Computed values

compound, symmetry, case, functional, remark, result, experiment
"(Ba, O) defect pair in the Ga17In19N36 layer (d = 10 nm)", -, -, VASP (HSE06 on PBE+U geometries), -, trap energy E_T − E_V 0.6745 eV; electron-capture barrier energy 0.0922 eV, -
LiCuO2(110), "Cmme, No. 67", -, r²SCAN+rVV10, -, surface energy σ 0.46 J/m², -
PbBi2S4, "R-3m, No. 166", -, r²SCAN+rVV10, -, exfoliation energy normalised by in-plane area 17.5 meV Å⁻²; exfoliation energy E_exf (dispersion term omitted) 3.1 meV Å⁻², -
FeRuIrP2, "P3m1, No. 156", -, r2SCAN, -, calculated VBM–CBM gap 0.00 eV, -
LuPtP(10-11), "P-6m2, No. 187", -, "PET-MAD (on structures that it relaxed, not DFT)", -, "E_a(CH4(g) dissociative adsorption, MLIP//MLIP) 0.89 eV", -
"0.65 µm of Al3GaSb4, doped to 1e15 cm⁻³", -, -, PBE phonon scattering with HSE06-matched bands in an energy-diffusion equation, -, v_drift of electrons at breakdown 0.474 10⁷ cm/s, -
Li2PdCl6, P-31m, -, r²SCAN+rVV10, -, volume per atom 19.6 Å³/atom, -
"Pt/Co/Ir(111) at −2% strain, 200 °C", -, -, RPBE, -, d-band center -2.73 eV; lowest swap energy with the first subsurface layer 0.65 eV, -
BaGe, Cmcm, -, PBE, -, volume per atom 33.5 Å³/atom, volume 32.45 Å³/atom (diffraction)
B19 MoIr, Pmma, (101) surface, PBE, -, surface energy σ 3.02 J/m², -
Pb2HfGeO6, R3, -, r²SCAN+rVV10, -, volumetric mass density 8.04 g/cc; decomposition energy (negative if stable) 83 meV per atom; cohesive energy of the solid 5.57 eV/atom, -
"NV⁻ in strained 3C-SiC (back-site C, ε = (−1.7, −0.3, 0)%)", -, -, VASP (PBE), -, "longitudinal zero-field splitting 2179 MHz; zero-field splitting parameter E 410 MHz; A_iso(¹³C, C1) 46.6 MHz; ¹³C hyperfine dipole–dipole term b at the C1 position 28.2 MHz", -
"Si host + 2 Al + 1 P − 4 Si (q = −2, config. 533791)", -, -, our DFT code (PBEsol), -, energy relative to the initial configuration -0.44 eV, -
ZnSnF6, Pn-3, -, HSE06, -, calculated smallest direct gap 6.29 eV; volumetric mass density 4.13 g/cc, -
Pd2TlIn2, "P-3m1, No. 164", -, PBE, -, volume per atom 21.6 Å³/atom, -
EuAl2Ge2, "P-3m1, No. 164", -, r2SCAN, the magnetic order is undecided, net spin moment 1.39 μ_B/atom, "saturation moment per atom 1.4 μB (trigonal CaAl2Si2-type, single crystal, 2 K, isothermal magnetization)"
BaOs2B2(001), "I4/mmm, No. 139", another cut, r2SCAN, -, surface energy σ 1.14 J/m², -
TaO(AsO4), "Pca21, No. 29", V(O)^×, r2SCAN, -, change in total supercell magnetisation on introducing a vacancy 0.00 μB, -
Na2WO4, "Cmcm, No. 63", -, r2SCAN, -, volumetric mass density 4.65 g/cc; decomposition energy (negative if stable) 45 meV per atom; cohesive energy of the solid 5.36 eV/atom, -
"GaP, doped with 10^18.5 cm⁻³ Zn, grown at 700 °C with anion share 0.2 and 10^−2 bar of hydrogen, annealed at 500 °C", -, -, VASP (PBEsol with hybrid band edges), -, log₁₀(p/cm⁻³) 18.22; log10 dopant solubility [cm^-3] 18.41; dopant chemical potential relative to saturation 0.0199 eV, -
orthorhombic CaZrO3(010), "Pnma, No. 62", -, r²SCAN+rVV10, -, surface energy σ 1.49 J/m², -
YBiCl6, R3, -, r²SCAN+rVV10, -, formation enthalpy -1.94 eV/atom, -
Cu4ZrS4, "P-43m, No. 215", -, r²SCAN+rVV10, -, volume per atom 18.1 Å³/atom, -
BaYPb, "Pnma, No. 62", -, PBE, -, maximum local magnetic moment 0.30 μB; magnetisation μ_0M 0.10 T; spin polarization ratio at the Fermi energy (absolute value) 77 %; energy gain of the FM state over the most stable alternative spin configuration 21 meV per magnetic atom, -